Computed values

formula & symmetry & functional & remark & highest zone-center phonon frequency [cm⁻¹] & lab value \\
\hline
CaF2 (calcium fluoride) & Fm-3m & r²SCAN-L & without LO-TO splitting & 326 & highest zone-centre phonon = 323 cm⁻¹ (fluorite, single crystal, 300 K, Raman spectroscopy) \\
rock-salt SnTe & Fm-3m & r2SCAN & negative for an imaginary frequency, so the structure is unstable in this method; without LO-TO splitting & -63 & zone-centre TO phonon = 3.2 meV, or 25.8 cm⁻¹ (rock salt, 4 K) \\
WOCl4 & I4 & r2SCAN & without LO-TO splitting & 832 & - \\
K3SbS4 (potassium thioantimonate) & Cmc2_1 & optB86b-vdW & without LO-TO splitting & 357 & highest zone-centre phonon = 390 cm⁻¹ (powder, Raman) \\
spinel tricobalt tetroxide & - & HSEsol & without LO-TO splitting & 757 & highest zone-centre phonon = 691 cm⁻¹ (spinel, 312 K, A1g, Raman-active modes only) \\
1T-titanium diselenide & - & vdW-DF2 & without LO-TO splitting & 252 & - \\
AlCTi2 MAX phase & - & rev-vdW-DF2 & without LO-TO splitting & 649 & - \\
AlN & F-43m & rev-vdW-DF2 & without LO-TO splitting & 648 & AlN (F-43m): highest zone-centre phonon = 646 cm⁻¹ (film, infrared spectroscopic ellipsometry) \\
chalcopyrite silver gallium telluride & - & LDA & without LO-TO splitting & 206 & - \\
fluorite-type barium fluoride & - & PBE+D3 & without LO-TO splitting & 237 & highest zone-centre phonon = 240.9 cm⁻¹ (fluorite, single crystal, 300 K, Raman spectroscopy) \\
xenotime terbium phosphate & - & BLYP & without LO-TO splitting & 984 & highest zone-centre phonon = 1049 cm⁻¹ (zircon, single crystal, 298 K, highest Raman-active mode, B1g internal; 11 of 12 expected Raman modes observed, polarized Raman) \\
InN (indium nitride) & - & HSEsol & without LO-TO splitting & 604 & InN (F-43m): highest zone-centre phonon = 457 cm⁻¹ (film, Raman scattering) \\
alpha′-gallium(III) sulfide & Cc & BLYP & without LO-TO splitting & 364 & highest zone-centre phonon = 411 cm⁻¹ (powder, infrared spectroscopy) \\
rock-salt europium(II) sulfide & Fm-3m & LDA & without LO-TO splitting & 236 & zone-centre TO phonon = 178.4 cm⁻¹ (cubic, IR measurement) \\
monoclinic cupric oxide & - & SCAN & without LO-TO splitting & 646 & highest zone-centre phonon = 625 cm⁻¹ (monoclinic (tenorite), powder, 300 K, Raman spectroscopy) \\
rutile-type manganese(II) fluoride & - & RPBE & without LO-TO splitting & 418 & highest zone-centre phonon = 480.5 cm⁻¹ (rutile, antiferromagnetic, 5 K, Raman scattering) \\
stibnite antimony sulfide & - & vdW-DF2 & without LO-TO splitting & 304 & - \\
alpha-potassium hydrogen difluoride & - & revTPSS & without LO-TO splitting & 1325 & highest zone-centre phonon = 1450 cm⁻¹ (infrared absorption between 90 and 293 K) \\
epsilon-iron monosilicide & - & r²SCAN, harmonic & without LO-TO splitting & 461 & highest zone-centre phonon = 466 cm⁻¹ (cubic, single crystal, 20 K, infrared reflectivity with Kramers-Kronig analysis) \\
Cu2SnS3 (dicopper tin trisulfide) & Cc & PBEsol, harmonic, on the crystal relaxed again in that & without LO-TO splitting & 347 & - \\
zinc-blende AlAs & F-43m & PET-OMat, harmonic, on a structure that the potential relaxed and DFT didn't & without LO-TO splitting & 348 & highest zone-centre phonon = 363 cm⁻¹ (zinc blende, Raman) \\
CuFeS2 (copper iron sulfide) & I-42d & PBE+D3 & D3 may have made this false; without LO-TO splitting & 385 & - \\
rutile ZnF2 & P42/mnm & BEEF-vdW & without LO-TO splitting & 472 & highest zone-centre phonon = 522 cm⁻¹ (rutile, single crystal, B2g mode) \\
rock-salt silver(I) fluoride & - & r²SCAN0 & without LO-TO splitting & 187 & zone-centre TO phonon = 5.1 THz (NaCl structure) \\
rock-salt lanthanum monosulfide & - & r²SCAN+D4 & without LO-TO splitting & 262 & - \\
zircon-type LuVO4 & I41/amd & r²SCAN, harmonic & without LO-TO splitting & 922 & highest zone-centre phonon = 900 cm⁻¹ (single crystal, polarized micro-Raman spectroscopy) \\
3C-silicon carbide & F-43m & r²SCAN+D4 & without LO-TO splitting & 805 & highest zone-centre phonon = 797.5 cm⁻¹ (3C (zinc blende), 292 K, FTIR reflectance) \\
scheelite-type barium tungstate & - & PBE & without LO-TO splitting & 904 & highest zone-centre phonon = 925 cm⁻¹ (spontaneous Raman) \\
B1 rubidium fluoride & - & PBE0 & without LO-TO splitting & 140 & highest zone-centre phonon = 156 cm⁻¹ (far-infrared reflection) \\
ZrS3 & P21/m & rVV10 & without LO-TO splitting & 498 & highest zone-centre phonon = 530 cm⁻¹ (Raman) \\
F6GdK3 & P2_1/c & BEEF-vdW & without LO-TO splitting & 427 & - \\
GaP (gallium phosphide) & - & optB88-vdW & without LO-TO splitting & 345 & highest zone-centre phonon = 367 cm⁻¹ (zinc blende, Raman spectroscopy) \\